First-principles data

LaLuAl2O6 (space group Imm2) by revTPSS => volume 10.3 Å³ per atom
rhombohedral CoAsO3 (space group R3c) by DFT-PBEsol => volume 10.4 Å³ per atom
tetragonal NbPtSi2 (space group P4/mmm) by r2SCAN+rVV10 => electronic density of states near the Fermi level (within about 0.4 eV) 0.516 states/eV per atom
tetragonal Cu2HgHfS4 (space group I-42m) by DFT-PBEsol (remark: doubtful) => average electronic part of the relative permittivity 9.679, mean long-wavelength refractive index 3.111
trigonal ordered ZnSe0.5Te0.5 (space group P3m1), [11-20]–[1-100] shear strain: +3% by Stillinger-Weber (force field) => lowest zone-center optical phonon frequency (negative if imaginary) 75.52 1/cm
β-Sn, (001) biaxial strain, ε = -1% by PET-MAD-S 1.6 (machine-learned potential) (remark: without LO-TO splitting) => ω_max(Γ) 122 1/cm [expt.: Sn (β-Sn, I41/amd): highest zone-centre phonon = 126.6 cm⁻¹ (Γ5 mode, zero-pressure value of fit to pressure data, Raman spectroscopy)]
trigonal Ti3CN2 (space group P-3m1), (0001) biaxial strain, ε = +1.5% by DFT-PBE => strain component in the direction normal to (0001) -0.845 %
PbZnSe2 (space group P-6m2) by DFT (LDA) => volume 28.8 Å³ per atom
tetragonal La2MoSbSe2 (space group P-4m2) by DFT-PBE => electronic density of states near the Fermi level (within about 0.2 eV) 0.816 states/eV per atom
cubic ordered PbHf0.5Ti0.5O3 (space group Fm-3m) by DFT-PBEsol => hole effective mass m_h* harmonically averaged over directions 0.436 m_e
tetragonal Tl2CsScF6 (space group I4/m), pressure: 8 GPa by DFT-r2SCAN => volume 17.4 Å³ per atom
tetragonal Pb2SbBr (space group P4/mmm) by DFT-PBE => formation energy from the elements -0.28 eV per atom
orthorhombic PbAs2S4 (space group Pnma), uniaxially strained by -1.5% along [001] by DFT-PBE => hole effective mass m_h* harmonically averaged over directions 0.838 m_e, strain energy per atom 0.579 meV atom⁻¹, σ (uniaxial, tension positive) -0.497 GPa
monoclinic GeSn2N4 (space group P21/m) by DFT-PBE => average electron effective mass 0.11 m_e
SnSiO4 (space group P-3m1) by rigid-ion Morse (force field) => lowest zone-center optical phonon frequency (negative if imaginary) -217.6 1/cm
ZrS2 (space group P21/c), +0.8% biaxial strain in the (010) plane by DFT-PBEsol => average electron effective mass 0.54 m_e
CaCdCl4, atomically thin sheet, uniaxially strained in-plane by +3%, normal to a shortest lattice vector, remaining dimensions unchanged by revPBE+D3 => VBM depth below vacuum 8.08 eV
rhombohedral CdTiO3 by DFT-PBEsol => calculated energy gap 3.01 eV [expt.: CdTiO3 (R-3): band gap = 4.0 eV (film, 151.04 nm, UV-Vis transmission)]
MoSeTe, atomically thin sheet, +0.5% equibiaxial in-plane strain by DFT-PBE (remark: doubtful) => VBM depth below vacuum 5.52 eV
tetragonal SrCeCuO4 (space group I4mm) by DFT-PBE => formation energy from the elements -2.28 eV per atom
trigonal ordered In0.5Ga0.5P (space group P3m1), P3m1-type order, 12% pairs of dissimilar atoms by HSE06@PBE => calculated energy gap 1.20 eV [expt.: In0.5Ga0.5P (alloy, F-43m): band gap = 1.9 eV (295 K)]
orthorhombic Mg5ZnO6 (space group Cmmm) by DFT-r2SCAN (remark: doubtful: it includes the strain energy of another functional's geometry) => formation energy from the elements -2.80 eV per atom
orthorhombic Ca2Hf2SiCl5 (space group Immm) by PET-OMat-S (machine-learned potential) => volume 23.7 Å³ per atom
CrC (space group P-6m2), on the lattice of WC by DFT-PBEsol => electronic density of states near the Fermi level (within about 0.2 eV) 0.442 states/eV per atom, mean magnitude of the group velocity on the Fermi surface 2.836 10⁵ m/s, largest local magnetic moment (spin contribution) 0.000 μ_B
ordered WS0.5Se1.5, atomically thin sheet by DFT (LDA) (remark: doubtful) => VBM depth below vacuum 5.68 eV
tetragonal IrCoSi2 (space group P4/mmm) by DFT-PBE => bulk modulus B_0 232 GPa
orthorhombic WP2, +1% biaxial strain in (100), no Poisson relaxation by DFT-PBE => average nearest-neighbor distance 2.292 Å, min. P–1NN distance 2.185 Å, maximum first-shell bond length around phosphorus 2.185 Å
Nb2PtCu (space group P4/mmm) by DFT (LDA) (remark: doubtful) => mean magnitude of the group velocity on the Fermi surface 3.049 10⁵ m/s
orthorhombic Rb2Pd3Te4 (space group Fddd), using the Rb2Pd3Se4 cell parameters by LAK (remark: doubtful: the gap is so narrow that the bands may be inverted) => average electron effective mass 0.50 m_e
orthorhombic MoWO5 (space group Amm2) by DFT-r2SCAN => magnetization M 0.16 μ_B/atom
KPd2As2 (space group P4/mmm) by PET-OMat-S (machine-learned potential) => modulus of rigidity (Hill average) 29.45 GPa, VRH Young's modulus 75.78 GPa, elastic stiffness constant C11 115.3 GPa, elastic stiffness constant C12 20.11 GPa, elastic stiffness constant C13 45.64 GPa, elastic stiffness constant C33 80.40 GPa
Sb2Se2Te, atomically thin sheet, +1.5% equibiaxial in-plane strain by DFT-HSE06 (remark: doubtful) => VBM depth below vacuum 5.99 eV